DFT results

orthorhombic ordered Hf<sub>0.5</sub>Zr<sub>0.5</sub>Co (space group Cmcm) by r²SCAN → μ_0M_s 0.35 T, spin polarization at the Fermi level 58 %
tetragonal La<sub>3</sub>NpO<sub>4</sub>Cl<sub>4</sub> (space group P4mm) by r2SCAN+U → μ_0M_s 0.20 T
cubic FeRh<sub>2</sub>Zn (space group Fm-3m) by r²SCAN → μ_0M_s 0.97 T, spin polarization at the Fermi level 18 %
cubic MnFeNiSn (space group F-43m) by r²SCAN → μ_0M_s 0.99 T, spin polarization at the Fermi level 41 % [expt.: MnFeNiSn (alloy, disordered quaternary Heusler, F-43m): saturation moment per atom = 1.045 μB (magnetisation)]
Na2PuO4 (space group Pbam) by r²SCAN → μ_0M_s 0.25 T
orthorhombic YNi<sub>6</sub>Pt<sub>6</sub> (space group Immm) by r²SCAN → μ_0M_s 0.40 T, spin polarization at the Fermi level -61 %
hexagonal CeNi<sub>5</sub> (space group P6/mmm) by r²SCAN → μ_0M_s 0.16 T, spin polarization at the Fermi level -53 %
GdYF6 (space group P-6) by r²SCAN → μ_0M_s 0.74 T
orthorhombic CoPd<sub>5</sub>Pt<sub>6</sub> (space group Immm) by r²SCAN → μ_0M_s 0.37 T, spin polarization at the Fermi level -33 %
rhombohedral Yb<sub>3</sub>Pd<sub>4</sub> (space group R-3) by r²SCAN → μ_0M_s 0.098 T, spin polarization at the Fermi level -83 %
cubic Sr<sub>2</sub>RhZrO<sub>6</sub> (space group Fm-3m) by r²SCAN → μ_0M_s 0.090 T, spin polarization at the Fermi level -100 %
Ag2IrO4 (space group C2/m) by r²SCAN → μ_0M_s 0.11 T, spin polarization at the Fermi level 57 %
rhombohedral Li<sub>7</sub>NpO<sub>6</sub> (space group R3) by r2SCAN+U → μ_0M_s 0.17 T
hexagonal K<sub>5</sub>Np<sub>3</sub>O<sub>12</sub> (space group P-62m) by r²SCAN → μ_0M_s 0.068 T, spin polarization at the Fermi level 100 %
Mn4Zn9 (space group I-43m) by r²SCAN → μ_0M_s 0.44 T, spin polarization at the Fermi level 10 %
triclinic CoNi<sub>7</sub>Pt<sub>4</sub> (space group P-1) by r²SCAN → μ_0M_s 0.72 T, spin polarization at the Fermi level -66 %
monoclinic NiRu<sub>2</sub>Pt<sub>8</sub> (space group C2/m) by r²SCAN → μ_0M_s 0.27 T, spin polarization at the Fermi level 8 %
tetragonal Y<sub>3</sub>ZrCu<sub>4</sub> (space group P4/mmm) by r²SCAN → μ_0M_s 0.025 T, spin polarization at the Fermi level 6 %
rhombohedral CaLa<sub>3</sub>Ni<sub>14</sub> (space group R3m) by r²SCAN → μ_0M_s 0.15 T, spin polarization at the Fermi level -43 %
K2Ni3F8 (space group C2/m) by r2SCAN+U → μ_0M_s 0.36 T
hexagonal Ca<sub>6</sub>MnP<sub>5</sub> (space group P6<sub>3</sub>/mcm) by r2SCAN+rVV10 → μ_0M_s 0.14 T, spin polarization at the Fermi level 100 %
Hf4Fe2Al5 (space group P2/m) by r²SCAN → μ_0M_s 0.095 T, spin polarization at the Fermi level 7 %
monoclinic Na<sub>2</sub>CeNp<sub>2</sub>S<sub>6</sub> (space group C2/m) by r2SCAN+rVV10 → μ_0M_s 0.33 T
monoclinic Nb<sub>2</sub>V<sub>4</sub>Co<sub>3</sub>N<sub>3</sub> (space group C2/c) by r²SCAN → μ_0M_s 0.46 T, spin polarization at the Fermi level 7 %